Calculated properties

With PBEsol, we obtain for tetragonal In1 Mg2 Pt2 Zn1 (space group P4̄m2, #115) a lowest optical phonon frequency at Γ (imaginary shown as negative) of 71.31 cm-1.
Calculations on Fe2Pt3Ni3 (space group Cm) with HSE06 yield a mean atomic volume of 13.4 Å³/atom.
Calculations on Mn2Co3Pt4Ni3 (space group P2/m) (+4.5% biaxial strain in the (001) plane, other dimensions held) with r2SCAN yield a DOS within ~0.4 eV of E_F of 0.815 states/eV per atom, a spin polarization near E_F of -59.97 % and a maximum spin magnetic moment on a single atom of 3.852 μ_B.
With PBEsol, we obtain for trigonal Ba1 Ir1 Pt1 Se6 (space group P312, #149) a mean atomic volume of 28.1 Å³/atom.
With HSE06, we obtain for wolframite-type NiMoO4 (space group P2/c) a maximum spin magnetic moment on a single atom of 1.715 μ_B and a 50th-percentile optical transition energy of 6.804 eV. Experimentally, NiMoO4 (C2/m) has an ordered moment of 1.45 μB (for Ni, 1.5 K, neutron powder diffraction).
With PBEsol, we obtain for orthorhombic As2 Pb1 Sb2 Sn1 Zn2 (space group Fmm2, #42) a mean atomic volume of 28.6 Å³/atom.
With r2SCAN, we obtain for ScTa2Ga4 (space group I4/mmm) (-0.75% biaxial strain in the (001) plane) a mean atomic volume of 16.9 Å³/atom.
With r2SCAN+rVV10, we obtain for monoclinic Ba1 Cl1 Se1 (space group C2/m, #12) (fixed BaSCl cell) a theoretical E_g (direct) of 2.181 eV.